{"formula": "BC8 Sn", "xc": "DFT-PBE", "mean atomic volume [Å^3/atom]": 33.7, "experiment": "Sn (I41/amd): volume 27.05 Å³/atom (diffraction)"}
{"formula": "tetragonal Si2GeC", "sg": "P-4m2", "xc": "MS2", "mean atomic volume [Å^3/atom]": 14.9}
{"formula": "B11 AgZr", "sg": "P4/nmm", "xc": "DFT-r2SCAN", "mean atomic volume [Å^3/atom]": 20.0, "experiment": "volume 19.85 Å³/atom (diffraction)"}
{"formula": "trigonal GaAl2In3N6", "sg": "P31m", "xc": "DFT-PBEsol", "mean atomic volume [Å^3/atom]": 13.1}
{"formula": "vacancy-ordered double perovskite Rb2TeCl6", "xc": "DFT-PBE", "mean atomic volume [Å^3/atom]": 32.0, "experiment": "volume 29.77 Å³/atom (diffraction)"}
{"formula": "rhombohedral Fe3MnN", "sg": "R-3m", "xc": "DFT-PBEsol", "mean atomic volume [Å^3/atom]": 10.5}
{"formula": "tetragonal AlIn2Sb3", "sg": "I-4m2", "xc": "DFT-PBE", "mean atomic volume [Å^3/atom]": 33.9}
{"formula": "orthorhombic AlZnScO4", "sg": "Imma", "xc": "DFT (LDA)", "mean atomic volume [Å^3/atom]": 10.3}
{"formula": "CaWO4", "sg": "I41/a", "xc": "DFT (LDA)", "mean atomic volume [Å^3/atom]": 12.2, "experiment": "volume 13.03 Å³/atom (diffraction)"}
{"formula": "monoclinic Ni7Co2FeMn2", "sg": "Pm", "xc": "DFT-r2SCAN", "mean atomic volume [Å^3/atom]": 11.2}
{"formula": "monoclinic Hf2SnZrSi2O12", "sg": "C2", "xc": "DFT-PBEsol", "mean atomic volume [Å^3/atom]": 20.1}
{"formula": "monoclinic Fe5Mn", "sg": "P2/m", "xc": "MACE-MPA-0 (machine-learned potential)", "mean atomic volume [Å^3/atom]": 11.6}
{"formula": "monoclinic SnSi2O6", "sg": "C2", "xc": "DFT-PBEsol", "mean atomic volume [Å^3/atom]": 14.1}
{"formula": "orthorhombic Ti2PbBaO6", "sg": "Pmm2", "xc": "DFT-PBE", "mean atomic volume [Å^3/atom]": 14.0}
{"formula": "monoclinic La4O4TeSe", "sg": "P2/m", "xc": "SevenNet-0 (machine-learned potential)", "mean atomic volume [Å^3/atom]": 22.0}
{"formula": "tetragonal BiCuOTe", "sg": "P4/nmm", "xc": "DFT-PBE", "mean atomic volume [Å^3/atom]": 20.3}
{"formula": "hexagonal MoSTe", "sg": "P63mc", "xc": "SevenNet-l3i5+D3(BJ) (machine-learned potential)", "mean atomic volume [Å^3/atom]": 20.5}
{"formula": "hexagonal GaInTe2", "sg": "P-6m2", "xc": "PET-OMat-S+D3(BJ) (machine-learned potential)", "mean atomic volume [Å^3/atom]": 32.3}
{"formula": "tetragonal Al3As2Sb", "sg": "I-4m2", "xc": "DFT (LDA)", "mean atomic volume [Å^3/atom]": 24.2}
{"formula": "hexagonal H4NF", "sg": "P63mc", "xc": "DFT (LDA)", "mean atomic volume [Å^3/atom]": 9.4, "experiment": "volume 10.17 Å³/atom (diffraction)"}
{"formula": "monoclinic SnSiO4", "sg": "C2", "xc": "MACE-MPA-0 (machine-learned potential)", "mean atomic volume [Å^3/atom]": 19.6}
{"formula": "rhombohedral FeBi2ScO6", "sg": "R3", "xc": "DFT-PBEsol", "remark": "not the ground state", "mean atomic volume [Å^3/atom]": 12.9}
{"formula": "rhombohedral YLaGa2O6", "sg": "R32", "xc": "DFT-PBEsol", "mean atomic volume [Å^3/atom]": 11.3}
{"formula": "hexagonal Li3As", "sg": "P63/mmc", "xc": "AM05", "mean atomic volume [Å^3/atom]": 16.0, "experiment": "volume 16.27 Å³/atom (diffraction)"}